Computed values

* B2 CoAl (Pm-3m), +1.5% biaxial strain in the (111) plane: BLYP product of resistivity and electron mean free path in the ab plane 16.91 10⁻¹⁶ Ω m², out-of-plane (c-axis) ρλ product 17.28 10⁻¹⁶ Ω m², strain-induced change in total energy 5.711 meV/atom, average in-plane normal stress (+ tensile, − compressive) 5.059 GPa
* L10 PtZn, under 7.5 GPa: GGA-PBEsol V/N 13.5 Å3/atom [lab value: PtZn (P4/mmm) at ambient pressure: volume 14.40 Å³/atom (diffraction)]